Calculated properties

compound & space group & case & measured & method & remark & WF [eV] \\
\hline
TiRh(11-20) surface & R-3m & t_film = 10.2 Å & - & vdW-DF-cx & - & 4.0 \\
CoNiGeSi(010) surface & Pmc2_1 & t_film = 17.5 Å & - & DFT-r2SCAN & - & 4.3 \\
PtCu2Al2(001) surface & C2/m & t_film = 13.4 Å & - & DFT-PBE & - & 3.8 \\
Pt3Al & I4/mcm & (101) surface, 4.5 Å film & - & DFT-PBE & - & 5.3 \\
MoRu3(0001) surface & P6_3/mmc & t_film = 6.5 Å & - & DFT-r2SCAN & - & 4.8 \\
CoNi(11-20) surface & P-6m2 & t_film = 4.9 Å & - & DFT-r2SCAN & - & 4.4 \\
Sb3GaSe4Te2 & Cm & 2D slab, N = 2 layers & - & rev-vdW-DF2 & doubtful & 5.0 \\
HfZr2N3(10-10) surface & P-3m1 & t_film = 5.5 Å & - & DFT-PBEsol & - & 3.8 \\
Hf2TiC3(010) surface & Cmmm & t_film = 20.3 Å & - & DFT-PBEsol & - & 4.3 \\
MnFeCo(11-20) surface & P3m1 & t_film = 4.8 Å & - & DFT-PBE & doubtful & 4.5 \\
B19 MoPt(001) surface & - & t_film = 19.7 Å & - & r2SCAN+rVV10 & - & 5.3 \\
hcp Hf(10-10) surface & P6_3/mmc & t_film = 8.2 Å & Hf (P63/mmc): work function 3.53 eV (Richardson plot, bulk metal, thermionic emission) & DFT-PBEsol & - & 3.9 \\
Hf4PdCd(100) surface & C2/m & t_film = 5.9 Å & - & DFT-r2SCAN & - & 3.8 \\
SrCu2Sb2(100) surface & P4/nmm & t_film = 4.5 Å & - & DFT-PBE & - & 3.7 \\
SrPtSi(001) surface & P2_13 & t_film = 9.7 Å & - & WC & - & 3.0 \\
PtNi2CuAl6(11-20) surface & P3m1 & t_film = 8.2 Å & - & r2SCAN+rVV10 & - & 4.9 \\
FeB-type MnB(001) surface & - & t_film = 6.1 Å & - & rev-vdW-DF2 & - & 5.0 \\
2H-TaS2 & - & 2D slab, N = 3 layers & TaS2 (P63/mmc): work function 5.6 eV & DFT-PBE & - & 6.0 \\
D022 TiAl3 & I4/mmm & (100) surface, 7.7 Å film & - & DFT (LDA) & - & 4.4 \\
TiSi2-type TiGe2(001) surface & - & t_film = 11.0 Å & - & DFT-PBEsol & - & 4.2 \\
MnCoAl2 & - & (110) film, about 8 Å thick, with In for the outermost Al & - & DFT-PBEsol & - & 4.3 \\
CSi3 & R3m & (11-20) surface, 9.9 Å film & - & DFT-PBE & - & 4.7 \\
Rb2SbCl6 & Fm-3m & (111) surface, 11.7 Å film & - & DFT-PBEsol & - & 5.2 \\
rock-salt NbC & Fm-3m & (110) surface, 7.9 Å film & NbC (Fm-3m): work function 4.02 eV (298 K) & DFT-PBEsol & - & 3.9 \\